Computed values

1. GeSi2 (Cm, No. 8), -0.8% uniaxial strain along [010]: GFN1-xTB (tight binding) cell volume per atom 24.3 Å3/atom
2. InSc2BN4 (Cm), -0.75% biaxial strain in the (010) plane: RPBE (remark: doubtful: this method may have relaxed the cell to another structure than the given one) cell volume per atom 15.0 Å3/atom
3. SnSeS (P-3m1, No. 164): rev-vdW-DF2 cell volume per atom 24.1 Å3/atom
4. HfZr2WC4 (Cm), -0.5% uniaxial strain along [001]: DFT-PBEsol cell volume per atom 11.8 Å3/atom
5. In8O8STe3 (P4/mmm, No. 123): DFT-PBEsol cell volume per atom 16.9 Å3/atom
6. TiO2 (P6222, No. 180): DFT-PBE cell volume per atom 20.1 Å3/atom; vs experiment: TiO2 (P42/mnm): volume 10.41 Å³/atom (diffraction)
7. LaLuO3 (P21/m), -1.2% biaxial strain in the (100) plane: DFT-PBEsol cell volume per atom 14.0 Å3/atom
8. HfTi3Si3Ge (Pm): DFT (LDA) cell volume per atom 15.1 Å3/atom